* Sc$_{24}$CrSe$_{24}$S$_{23}$ (space group P1, No. 1): DFT-r2SCAN (remark: the magnetic order is undecided) largest local moment 3.30 Bohr magnetons, spontaneous magnetization 0.03 T, Fermi-level spin polarization magnitude 5 %, energetic preference for ferromagnetism over the lowest-lying alternative ordering 0.0 meV per magnetic atom
* Gd3Sc2Al3O12 (space group Ia-3d): DFT-r2SCAN (remark: the magnetic order is undecided) largest local moment 6.89 Bohr magnetons, spontaneous magnetization 0.00 T, energetic preference for ferromagnetism over the lowest-lying alternative ordering 0.0 meV per magnetic atom [experiment: ordered moment 6.77 μB (powder, for Gd, field-saturated magnetisation per Gd at 2 K)]